Simulation summary

When the Ge_Al defect (next to 3 Al and 11 Li) in Li5Al4 [C2/m, no. 12] (1/32 substitution) is calculated with r2SCAN+rVV10, the density of states within about 0.4 eV of the Fermi level is 0.141 states/eV per atom.
We ran GGA-PBE on Co4MnW3P4 [Pm, no. 6] and found that its volume is 12.0 Å³ per atom.
When a free-standing 2D crystal of AsPTe3 [C2/m, no. 12] (layer number N = 1) is calculated with optB86b-vdW, the ionization energy is 4.65 eV.
We ran RPBE+D3 on the (100) surface plane of GeSi2N4 [P21/m, no. 11] (13.5 Å slab) and found that its electron affinity is 5.72 eV.
When a neutral Sb-on-As antisite in InGaAsSb [Pmm2] (32-atom cell) is calculated with DFT-LDA, the calculated gap between filled and empty levels is 0.000 eV.
We ran revPBE+D3(BJ) on the Hg_Na defect in sodium lanthanum oxide [R-3m, no. 166] (1/7 substitution) (remark: doubtful: the moment doesn't fit the electron count, so bands are partly filled on this k-mesh) and found that its calculated widest gap near the Fermi level is 2.087 eV and its calculated gap between filled and empty levels is 0.000 eV.
When Na substituting for Sr in SrGaGeH [P3m1] (1 in 9) is calculated with PET-MAD-S 1.6 (machine-learned potential), the substitution energy is 1.66 eV.
In the lab, CdSe (F-43m) shows an electron mass of 0.119 m_e (film, doped, 10.5 nm, 4.2 K, cyclotron resonance). When zinc-blende cadmium(II) selenide is calculated with GGA-PBE, the electron effective mass is 0.05 electron masses.
We ran PBE+D3(BJ) on MgZnGe2O6 [C2/c] and found that its electron effective mass is 0.31 electron masses.
When the (010) surface plane of TiNbAl6 [C2/m, no. 12] (5.8 Å slab) is calculated with GGA-PBE, the surface energy is 1.90 J/m².
We ran vdW-DF-C09 on a free-standing 2D crystal of GeBiSbTe4 [R3m, no. 160] (layer number N = 1) (remark: doubtful) and found that its electron affinity is 4.21 eV.
We ran DFT-LDA on the P_O defect (site 5 of 6) in Mg2CdZn3O6 [P3m1, no. 156] (1/18 substitution) (remark: doubtful: the moment doesn't fit the electron count, so bands are partly filled on this k-mesh) and found that its net spin moment of the cell is 1.117 μB and its largest spin moment on one atom is 0.653 μB.
When Ti3Nb [Fm-3m] is calculated with GGA-PBE, the density of states within about 0.4 eV of the Fermi level is 1.865 states/eV per atom, the spin polarisation near the Fermi level is 7.43 % and the largest spin moment on one atom is 0.639 μB.
When the (0001) surface plane of alpha-gallia [R-3c, no. 167] (9.0 Å slab) is calculated with PBE+D3(BJ) (remark: doubtful: it includes the strain energy of another functional's geometry), the surface energy is 1.39 J/m².
We ran PET-MAD-S 1.6 (machine-learned potential) on the (001) surface plane of lanthanum dodecaboride [Fm-3m, no. 225] (7.6 Å slab) and found that its surface energy is 3.04 J/m².
When Pb3ZrTiSnO9 [Pm] is calculated with HSE, the calculated band gap is 3.74 eV.
We ran DFT-LDA on the (001) surface plane of Ba2ZnO3 [C2/c, no. 15] (18.7 Å slab) (remark: doubtful: it includes the strain energy of another functional's geometry) and found that its surface energy is 1.12 J/m².
We ran HSE06@PBE on a (010) film of HfO2 (about 8 Å thick, with W for the outermost Hf) and found that its calculated smallest direct gap is 2.852 eV.
We ran RPBE on the Si_Os^0 defect in FeSi-type osmium monosilicide (32 atoms per supercell) (remark: doubtful: the moment doesn't fit the electron count, so bands are partly filled on this k-mesh) and found that its net spin moment of the cell is 1.034 μB and its largest spin moment on one atom is 0.234 μB.
When the (001) surface plane of titanium(IV) telluride [Fd-3m, no. 227] (8.1 Å slab) is calculated with GGA-PBEsol, the surface energy is 0.44 J/m².
When the (010) surface of TaNbSb2 [Imm2] (9.3 Å film) is calculated with GGA-PBE (remark: doubtful: it includes the strain energy of another functional's geometry), the surface energy is 1.63 J/m².
When bulk Sn3N4 (γ, spinel, Fd-3m) is measured, the band gap is 1.6 eV (direct, approximate). When the (0001) surface plane of β-tritin tetranitride (6.9 Å slab) is calculated with GGA-PBEsol, the calculated band gap is 0.21 eV.
We ran EAM (force field) on the v_Ru^0 defect in face-centered cubic elemental ruthenium (27-atom host supercell, chemical potentials taken from the elemental phases) and found that its formation energy is 1.92 eV.
We ran r²SCAN on In2NAs [Pmn21, no. 31] (remark: doubtful: it includes the strain energy of another functional's geometry) and found that its formation energy is -0.07 eV per atom.